DFT results

Q: What does DFT (PBE) give for TiSe2O6 [P2_1/c, no. 14] (+1.5% equibiaxial strain in (100))?
A: The cell volume per atom is 15.5 Å³/atom.
Measurements on unstrained TiSe2O6 (P21/c) find a volume of 13.75 Å³/atom (diffraction).

Task: estimate the SevenNet-l3i5+D3(BJ) (machine-learned potential) result for the scandium indium nitride ScInN2 [C2/m, no. 12] (+0.8% strain applied along the [001] axis).
Answer: cell volume per atom 12.1 Å³/atom

Q: What does MACE-MPA-0 (machine-learned potential) give for CaMgAsI [Pmm2] (+0.5% biaxial strain in the (001) plane)?
A: The cell volume per atom is 36.7 Å³/atom.

Task: estimate the PW91 result for the indium gallium phosphide InGa2P3 [Cmc2_1, no. 36] (+2% strain applied along the [100] axis).
Answer: cell volume per atom 23.2 Å³/atom

Task: estimate the MACE-MPA-0 (machine-learned potential) result for Ti3MoCN3 [Amm2, no. 38].
Answer: cell volume per atom 9.8 Å³/atom

Task: estimate the PET-OMat-S (machine-learned potential) result for KNi2In9 [P6/mmm] (+2% biaxial strain in the (11-20) plane).
Answer: cell volume per atom 25.5 Å³/atom
Experiment gives unstrained KNi2In9 (P6/mmm) a volume of 23.64 Å³/atom (293 K, diffraction).

Task: estimate the DFT (PBE) result for ScInAl2O6 [R3].
Answer: cell volume per atom 10.3 Å³/atom

Task: estimate the SevenNet-l3i5 (machine-learned potential) result for MgHgS2 [R3m].
Answer: cell volume per atom 25.1 Å³/atom

Task: estimate the r2SCAN meta-GGA result for WAs2 [C2/m].
Answer: cell volume per atom 17.0 Å³/atom

Task: estimate the r2SCAN meta-GGA result for thallium monosulfide [I4/mcm, no. 140].
Answer: cell volume per atom 25.0 Å³/atom

Q: What does DFT (PBE) give for the Ta-Co compound TaCo [P-6m2, no. 187]?
A: The cell volume per atom is 14.6 Å³/atom.

Q: What does DFT (PBE) give for B2S2Te [I4_1md, no. 109] (at p = 1.5 GPa)?
A: The cell volume per atom is 16.7 Å³/atom.

Q: What does r²SCAN+rVV10 give for Ni6As2P [P-6] (+0.75% biaxial strain in the (0001) plane)?
A: The cell volume per atom is 11.8 Å³/atom.

Q: What does DFT (PBEsol) give for Ga4Sb3As [P-43m, no. 215]?
A: The cell volume per atom is 27.1 Å³/atom.

Q: What does MACE-MPA-0 (machine-learned potential) give for L10 NiPd [P4/mmm] (P4/mmm order with 67% unlike pairs)?
A: The cell volume per atom is 13.2 Å³/atom.

Task: estimate the rev-vdW-DF2 result for Cd2SeS [P-4m2, no. 115].
Answer: cell volume per atom 27.7 Å³/atom

Task: estimate the r2SCAN meta-GGA result for NaYAsBr [P4/mmm, no. 123].
Answer: cell volume per atom 25.2 Å³/atom

Q: What does DFT-LDA give for Pt2S2SeTe [Cm, no. 8]?
A: The cell volume per atom is 19.1 Å³/atom.

Q: What does DFT (PBEsol) give for Ca2SnPBr3 [P4/mmm, no. 123] (+0.75% strain applied along the [100] axis)?
A: The cell volume per atom is 28.7 Å³/atom.

Task: estimate the r2SCAN meta-GGA result for the hafnium zirconium niobium nitride Hf2Zr2NbN5 [I4/mmm, no. 139].
Answer: cell volume per atom 11.6 Å³/atom

Q: What does DFT (PBE) give for AgAsBr4 [P2/m, no. 10] (at p = 1 GPa)?
A: The cell volume per atom is 28.6 Å³/atom.

Task: estimate the SCAN result for Cs2IBr [P4/mmm, no. 123].
Answer: cell volume per atom 44.1 Å³/atom

Task: estimate the DFT (PBEsol) result for the hafnium tin nitride Hf3Sn3N8 [P-6, no. 174] (remark: doubtful).
Answer: cell volume per atom 16.7 Å³/atom

Task: estimate the PBE+D3 result for indium(II) telluride-II.
Answer: cell volume per atom 30.5 Å³/atom
In the lab, InTe (Fm-3m) shows a volume of 29.22 Å³/atom (diffraction).

Task: estimate the revPBE+D3(BJ) result for zinc blende germanium carbide (+1% equibiaxial strain in (001)).
Answer: cell volume per atom 12.0 Å³/atom

Q: What does DFT (PBEsol) give for ZrSiO4 [F-43m] (-0.5% biaxial strain in the (110) plane)?
A: The cell volume per atom is 23.3 Å³/atom.
Measurements on unstrained ZrSiO4 (I41/amd) find a volume of 10.94 Å³/atom (diffraction).

Q: What does DFT (PBE) give for Ti4MoCN4 [Imm2, no. 44] (+1.5% strain applied along the [010] axis)?
A: The cell volume per atom is 9.9 Å³/atom.

Task: estimate the PBEsol+SOC result for BaSrTi2O6 [R3m] (-2% biaxial strain in the (0001) plane).
Answer: cell volume per atom 11.9 Å³/atom

Task: estimate the MACE-MPA-0 (machine-learned potential) result for the lanthanum lutetium zirconium oxide LaLuZr2O7 [Imma, no. 74].
Answer: cell volume per atom 13.9 Å³/atom

Task: estimate the SCAN result for hexagonal-diamond germanium (+1% strain applied along the [11-20] axis).
Answer: cell volume per atom 23.1 Å³/atom
Experiment gives unstrained Ge (Fd-3m) a volume of 22.64 Å³/atom (298 K, diffraction).

Task: estimate the PET-OMat-S (machine-learned potential) result for HfCrSb2 [P-3m1] (+1% biaxial strain in the (0001) plane).
Answer: cell volume per atom 23.0 Å³/atom

Q: What does PET-OMat-S+D3(BJ) (machine-learned potential) give for orthorhombic magnesium silicon nitride [Pna2_1, no. 33]?
A: The cell volume per atom is 10.6 Å³/atom.